Calculated properties

With PET-OMAD-S (machine-learned potential), we obtain for IrAl3 in P-6m2, #187 a polycrystalline shear modulus in the Voigt-Reuss-Hill approximation of 35.77 GPa, a VRH Young's modulus of 97.13 GPa, an energy relative to the Pmm2 phase of 184.1 meV per atom, a Poisson's ratio (Voigt–Reuss–Hill average) of 0.358, an isotropic aggregate VP of 4.661 km s⁻¹ and a transverse elastic wave velocity in the polycrystal of 2.194 km s⁻¹.
Calculations on aluminum phosphate in I-4, #82 with PET-OMAD-S (machine-learned potential) yield a polycrystalline shear modulus in the Voigt-Reuss-Hill approximation of 22.25 GPa, a VRH Young's modulus of 48.05 GPa, a C11 of 62.75 GPa, a C12 of -25.90 GPa, a C13 of 12.91 GPa and a C33 of 57.48 GPa. Experiment gives AlPO4 (berlinite, P3121) a shear modulus of 33 GPa (298 K, isotropic average, constant electric field).
Calculations on HfTiTaN3 in P-3m1, #164 (ordered P-3m1 structure with 33% unlike-atom pairs) with MACE-MPA-0 (machine-learned potential) yield a polycrystalline shear modulus in the Voigt-Reuss-Hill approximation of 108.7 GPa, a VRH Young's modulus of 288.7 GPa, a Γ-point frequency of the computational cell's topmost phonon branch of 523.9 cm^-1, a relative energy vs. P3m1 ordering of -0.290 meV per atom, a Poisson's ratio (Voigt–Reuss–Hill average) of 0.328 and an isotropic aggregate VP of 6.037 km s⁻¹.
Calculations on MoSn2 in P6_222, #180 with MACE-MPA-0 (machine-learned potential) yield a polycrystalline shear modulus in the Voigt-Reuss-Hill approximation of 50.13 GPa, a VRH Young's modulus of 128.0 GPa, a C11 of 141.3 GPa, a C12 of 43.95 GPa, a C13 of 74.35 GPa and a C33 of 234.8 GPa.
Calculations on titanium orthosilicate in Pmc2_1, #26 with rigid-ion Morse (force field) yield a polycrystalline shear modulus in the Voigt-Reuss-Hill approximation of 30.05 GPa and a VRH Young's modulus of 63.09 GPa.
With PET-OMAD-S (machine-learned potential), we obtain for TaNbN2 in Imm2, #44 a polycrystalline shear modulus in the Voigt-Reuss-Hill approximation of 193.9 GPa, a VRH Young's modulus of 479.8 GPa, a Poisson's ratio (Voigt–Reuss–Hill average) of 0.237, an isotropic aggregate VP of 6.923 km s⁻¹, a transverse elastic wave velocity in the polycrystal of 4.064 km s⁻¹ and a Debye temperature from elastic constants of 609.2 K.
Calculations on zinc-blende MgSe in F-43m with PBE yield a polycrystalline shear modulus in the Voigt-Reuss-Hill approximation of 16.31 GPa, a VRH Young's modulus of 43.69 GPa, an energy relative to wurtzite of 5.13 meV per atom, a Poisson's ratio (Voigt–Reuss–Hill average) of 0.340 and an isotropic aggregate VP of 4.589 km s⁻¹.
With MACE-MPA-0 (machine-learned potential), we obtain for LaPbAlNbO6 in P4_2/mmc, #131 a polycrystalline shear modulus in the Voigt-Reuss-Hill approximation of 66.84 GPa, a VRH Young's modulus of 179.4 GPa, a Γ-point frequency of the computational cell's topmost phonon branch of 706.0 cm^-1, a relative energy vs. F-43m ordering of 17.02 meV per atom, a Poisson's ratio (Voigt–Reuss–Hill average) of 0.342 and an isotropic aggregate VP of 6.113 km s⁻¹.
Calculations on cadmium tin nitride in P-4m2, #115 (constrained to the ZnSnN2 lattice) with PET-OMat-S (machine-learned potential) yield a polycrystalline shear modulus in the Voigt-Reuss-Hill approximation of 34.43 GPa, a VRH Young's modulus of 98.10 GPa, a C11 of 295.1 GPa, a C12 of 162.9 GPa, a C13 of 205.4 GPa and a C33 of 224.3 GPa.
With LDA, we obtain for rubidium tin bromide in Pm-3m, #221 (at 2 GPa) (remark: doubtful) a polycrystalline shear modulus in the Voigt-Reuss-Hill approximation of 10.74 GPa, a VRH Young's modulus of 29.18 GPa, a C11 of 82.83 GPa, a C12 of 10.30 GPa, a C44 of 3.20 GPa and a Poisson's ratio (Voigt–Reuss–Hill average) of 0.359.
Calculations on Ag2CuSn in P3m1, #156 with MACE-MPA-0 (machine-learned potential) yield a polycrystalline shear modulus in the Voigt-Reuss-Hill approximation of 14.21 GPa, a VRH Young's modulus of 39.87 GPa, a C11 of 77.54 GPa, a C12 of 58.38 GPa, a C13 of 61.34 GPa and a C33 of 108.6 GPa.
With SevenNet-l3i5 (machine-learned potential), we obtain for YAlGa4N6 in Cm a polycrystalline shear modulus in the Voigt-Reuss-Hill approximation of 69.95 GPa, a VRH Young's modulus of 182.2 GPa, a Poisson's ratio (Voigt–Reuss–Hill average) of 0.302, an isotropic aggregate VP of 6.820 km s⁻¹, a transverse elastic wave velocity in the polycrystal of 3.631 km s⁻¹ and a Debye temperature from elastic constants of 520.6 K.
Calculations on Pt2Ni3Ge2Si3 in P3m1 with PET-OMat-S (machine-learned potential) yield a polycrystalline shear modulus in the Voigt-Reuss-Hill approximation of 13.02 GPa, a VRH Young's modulus of 37.60 GPa, a C11 of 118.3 GPa, a C12 of 107.4 GPa, a C13 of 103.0 GPa and a C33 of 164.3 GPa.
Calculations on Nb2TiTaO8 in Cm, #8 with PET-OMat-S (machine-learned potential) yield a polycrystalline shear modulus in the Voigt-Reuss-Hill approximation of 51.87 GPa, a VRH Young's modulus of 140.5 GPa, a Poisson's ratio (Voigt–Reuss–Hill average) of 0.355, an isotropic aggregate VP of 6.467 km s⁻¹, a transverse elastic wave velocity in the polycrystal of 3.068 km s⁻¹ and a Debye temperature from elastic constants of 430.2 K.
Calculations on GeSi9 in Imm2, #44 with PET-OMAD-S (machine-learned potential) yield a polycrystalline shear modulus in the Voigt-Reuss-Hill approximation of 49.35 GPa, a VRH Young's modulus of 124.2 GPa, a Poisson's ratio (Voigt–Reuss–Hill average) of 0.258, an empirically predicted hardness HV of 7.452 GPa, an isotropic aggregate VP of 7.534 km s⁻¹ and a transverse elastic wave velocity in the polycrystal of 4.302 km s⁻¹.
With PET-OMAD-S (machine-learned potential), we obtain for Pb5Sn5S6Te4 in Cm a polycrystalline shear modulus in the Voigt-Reuss-Hill approximation of 17.22 GPa, a VRH Young's modulus of 44.82 GPa, a Poisson's ratio (Voigt–Reuss–Hill average) of 0.301, an isotropic aggregate VP of 2.952 km s⁻¹, a transverse elastic wave velocity in the polycrystal of 1.574 km s⁻¹ and a Debye temperature from elastic constants of 172.7 K.
Calculations on InGa2Sb3 in R3, #146 with MACE-MPA-0 (machine-learned potential) yield a polycrystalline shear modulus in the Voigt-Reuss-Hill approximation of 23.41 GPa, a VRH Young's modulus of 60.03 GPa, a C11 of 78.21 GPa, a C12 of 34.88 GPa, a C13 of 23.93 GPa and a C33 of 91.20 GPa.
With PBE, we obtain for cubic barium stannate in Pm-3m, #221 (constrained to the PbSnO3 lattice) a polycrystalline shear modulus in the Voigt-Reuss-Hill approximation of 99.29 GPa, a VRH Young's modulus of 247.2 GPa, a C11 of 300.3 GPa, a C12 of 91.85 GPa and a C44 of 96.14 GPa. When unstrained BaSnO3 (cubic, Pm-3m) is measured, the shear modulus is 99.9 GPa (ceramic, 298 K, about 95% dense) and the Young's modulus is 244 GPa (ceramic).
With PBEsol, we obtain for LuAl3C3 in P6_3/mmc, #194 (constrained to the ScAl3C3 lattice) a polycrystalline shear modulus in the Voigt-Reuss-Hill approximation of 158.1 GPa, a VRH Young's modulus of 376.2 GPa, a C11 of 416.9 GPa, a C12 of 119.9 GPa, a C13 of 93.04 GPa and a C33 of 378.4 GPa.
With PBE, we obtain for Mg3ZnO4 in R-3m, #166 a polycrystalline shear modulus in the Voigt-Reuss-Hill approximation of 108.5 GPa, a VRH Young's modulus of 264.4 GPa and an energy relative to the C2/m phase of 3.65 meV per atom.
With MACE-MPA-0+D3(BJ) (machine-learned potential), we obtain for MgZnIn4O8 in F-43m, #216 a polycrystalline shear modulus in the Voigt-Reuss-Hill approximation of 54.91 GPa, a VRH Young's modulus of 145.3 GPa, a C11 of 189.9 GPa, a C12 of 110.3 GPa, a C44 of 68.16 GPa and a Poisson's ratio (Voigt–Reuss–Hill average) of 0.323.
Calculations on Au2Cu2InBi in I4mm with MACE-MPA-0 (machine-learned potential) yield a polycrystalline shear modulus in the Voigt-Reuss-Hill approximation of 18.80 GPa, a VRH Young's modulus of 52.07 GPa, a C11 of 95.12 GPa, a C12 of 57.28 GPa, a C13 of 68.07 GPa and a C33 of 104.4 GPa.
With PET-MAD-S 1.6 (machine-learned potential), we obtain for TaNbTe8 in P422, #89 a polycrystalline shear modulus in the Voigt-Reuss-Hill approximation of 19.36 GPa, a VRH Young's modulus of 47.44 GPa, a C11 of 70.81 GPa, a C12 of 8.57 GPa, a C13 of 5.36 GPa and a C33 of 79.29 GPa.
With MACE-MPA-0 (machine-learned potential), we obtain for rhombohedral cesium germanium iodide a polycrystalline shear modulus in the Voigt-Reuss-Hill approximation of 5.89 GPa, a VRH Young's modulus of 15.07 GPa, a C11 of 20.31 GPa, a C12 of 7.43 GPa, a C13 of 7.91 GPa and a C33 of 15.91 GPa.
Calculations on Sn2GeSi in P-4m2 with LDA yield a polycrystalline shear modulus in the Voigt-Reuss-Hill approximation of 40.20 GPa, a VRH Young's modulus of 98.77 GPa, a C11 of 119.9 GPa, a C12 of 21.09 GPa and a C13 of 40.95 GPa.
Calculations on CsBaI3 in Pm-3m with PET-OMat-S (machine-learned potential) yield a polycrystalline shear modulus in the Voigt-Reuss-Hill approximation of 3.49 GPa, a VRH Young's modulus of 9.45 GPa, a C11 of 26.58 GPa, a C12 of 2.95 GPa, a C44 of 1.04 GPa and a Poisson's ratio (Voigt–Reuss–Hill average) of 0.354.
With PBEsol, we obtain for Al4PBi2Sb in Pmm2, #25 a polycrystalline shear modulus in the Voigt-Reuss-Hill approximation of 27.73 GPa and a VRH Young's modulus of 71.05 GPa.
With PET-OMat-S (machine-learned potential), we obtain for In2GaNAs2 in P3m1, #156 a polycrystalline shear modulus in the Voigt-Reuss-Hill approximation of 27.77 GPa, a VRH Young's modulus of 72.67 GPa, a C11 of 102.2 GPa, a C12 of 40.07 GPa, a C13 of 38.57 GPa and a C33 of 134.7 GPa.
With PBEsol, we obtain for LaSc2N3 in P-3m1, #164 a polycrystalline shear modulus in the Voigt-Reuss-Hill approximation of 109.0 GPa, a VRH Young's modulus of 269.5 GPa, a C11 of 289.8 GPa, a C12 of 95.37 GPa, a C13 of 99.41 GPa and a C33 of 374.0 GPa.
Calculations on wurtzite zinc telluride in P6_3mc, #186 with LDA yield a polycrystalline shear modulus in the Voigt-Reuss-Hill approximation of 25.86 GPa, a VRH Young's modulus of 67.08 GPa, a C11 of 92.14 GPa, a C12 of 40.80 GPa and a C13 of 30.04 GPa. In experiments on ZnTe (F-43m), the shear modulus is 23.4 GPa and the Young's modulus is 61.1 GPa.
With PET-MAD-S 1.6 (machine-learned potential), we obtain for RuCu2Al6 in Cmcm, #63 a polycrystalline shear modulus in the Voigt-Reuss-Hill approximation of 37.06 GPa, a VRH Young's modulus of 99.35 GPa, a Γ-point frequency of the computational cell's topmost phonon branch of 334.2 cm^-1 and a relative energy vs. I4/mmm ordering of 10.62 meV per atom.
Calculations on GaP in F-43m (on the lattice of InP) with PBE (remark: doubtful) yield a polycrystalline shear modulus in the Voigt-Reuss-Hill approximation of 32.80 GPa, a VRH Young's modulus of 65.54 GPa, a C11 of 61.73 GPa, a C12 of 1.86 GPa, a C44 of 34.86 GPa and a Poisson's ratio (Voigt–Reuss–Hill average) of -0.001. In the lab, unstrained GaP (zincblende, F-43m) shows a shear modulus of 58 GPa (isotropic polycrystal average), a Young's modulus of 142.9 GPa (isotropic polycrystal average) and a Poisson's ratio of 0.307.